DFT results

We ran r2SCAN+rVV10 on NaTl2F3 in I4/mmm and found that its D_calc is 7.42 g/cm^3, its energy above the convex hull of competing phases is 63 meV/atom and its atomization energy per atom is 3.61 eV atom⁻¹.

When SnMgBaRb3 in P4/nmm, no. 129 is calculated with DFT-r2SCAN, the formation energy is -0.3 eV atom⁻¹.

We ran r2SCAN+rVV10 on MoIn2S2 in P3m1, no. 156 and found that its spin polarization of the current (negative for minority spin) is 0.0 %, its root-mean-square Fermi speed ⟨v_F²⟩^(1/2) is 11.36 10⁵ m/s, its smallest unscreened plasma frequency for any polarisation direction is 0.32 eV, its ρ × λ is 22.2 10⁻¹⁶ Ω m², its best-axis ρλ product is 14.9 10⁻¹⁶ Ω m² and its largest principal value of the plasma frequency tensor is 6.47 eV.

When CaCO3 in Ama2 is calculated with DFT-r2SCAN, the volume is 12 Å3/atom. Measurements on CaCO3 (Ama2) find a volume of 12.51 Å³/atom (293 K, diffraction).